According to DFT-LDA, rhombohedral Li2WS3 in R-3c has a density of states within about 0.4 eV of the Fermi level of 0.529 states/eV per atom.

According to DFT (PBEsol), monoclinic Ti2AgAu in P2/m (SL with (m, n) = (4, 4)) has a density of states within about 0.4 eV of the Fermi level of 1.143 states/eV per atom, a spin polarisation near the Fermi level of 3.81 % and a largest spin moment on one atom of 0.440 μB.

According to DFT (r2SCAN), cubic HfNbCr4 in F-43m has a density of states within about 0.4 eV of the Fermi level of 0.657 states/eV per atom.

At the DFT-LDA level, monoclinic ZnCdSb2P2 in Pm (SL with (m, n) = (2, 2)) shows a formation energy of 0.22 eV per atom.

According to hybrid DFT (HSE06), monoclinic Cu2AlGaO4 in P2/m (SL with (m, n) = (1, 1)) has a formation energy of -1.80 eV per atom.

According to PET-OMat-S (machine-learned potential), cubic Ni6MnBi in Fm-3m (SL with (m, n) = (1, 1)) has a bulk modulus of 154 GPa.

At the hybrid DFT (HSE06) level, trigonal TiNbC in P3m1 (SL with (m, n) = (1, 1)) shows a calculated band gap of 0.00 eV.

According to hybrid DFT (HSE06), tetragonal ordered Al0.5Ga0.5Te in P4/nmm (SL with (m, n) = (4, 4)) has a density of states within about 0.4 eV of the Fermi level of 0.385 states/eV per atom.

According to DFT (PBEsol), hexagonal Co10CuPd in P-6m2 (SL with (m, n) = (2, 2)) has a magnetic moment of 1.33 μB per atom.

According to r²SCAN+D3(BJ), a freestanding sheet of tantalum(IV) selenide (bilayer, parallel stacking, Se over Ta) has a density of states within about 0.2 eV of the Fermi level of 0.557 states/eV per atom and a binding energy of the two layers of 0.427 J/m².

At the r²SCAN+D3(BJ) level, monoclinic SnPtSSe3 in Cm shows a formation energy of -0.49 eV per atom.

According to DFT (r2SCAN), monoclinic NiSnBiSb in Pm (SL with (m, n) = (1, 1)) has a mean distance from Sb to its nearest neighbour of 2.474 Å and a mean distance from Bi to its nearest neighbour of 2.579 Å.

At the PET-OMat-S (machine-learned potential) level, trigonal YInN in P3m1 (SL with (m, n) = (4, 4)) shows a formation energy of -0.51 eV per atom.

At the r²SCAN0 level, cubic BaZrO3 in Pm-3m shows a calculated band gap of 5.85 eV. As measured, it has a band gap of 4.97 eV (powder, 295 K, diffuse reflectance).

According to optB88-vdW, HfTaW2Si2 in Fmm2 has a density of states within about 0.4 eV of the Fermi level of 0.679 states/eV per atom.

At the PET-OMat-S (machine-learned potential) level, Au4AgIn in Cmmm shows a formation energy of -0.10 eV per atom.

At the DFT (PBEsol) level, trigonal Ir2Pb3 in P-3m1 shows an elastic Debye temperature of 153.9 K.

At the DFT (PBEsol) level, Ag2AsPSe2 in Pmn21 (2 + 2 superlattice) shows a volume of 23.4 Å³ per atom.

At the PET-OMAD-S (machine-learned potential) level, tetragonal Y3PSbAs in P4/mmm (SL with (m, n) = (1, 1)) shows a formation energy of -1.44 eV per atom.

At the MACE-MPA-0 (machine-learned potential) level, LaZrCo2Ge2 in P-3m1 shows a formation energy of -0.66 eV per atom.

According to DFT (r2SCAN), Mg2YLuAu4Zn4 in P2/m (1 + 1 superlattice) has a calculated band gap of 0.00 eV.

At the HISS level, orthorhombic BaAuSn in Pnma shows a density of states within about 0.4 eV of the Fermi level of 0.498 states/eV per atom.

At the MACE-MPA-0 (machine-learned potential) level, tetragonal Fe3Co2Ir2Cu in P4mm (SL with (m, n) = (1, 1)) shows an elastic Debye temperature of 356.3 K.

At the DFT (PBEsol) level, orthorhombic Cu10InPb in Pmmm shows a formation energy of 0.10 eV per atom.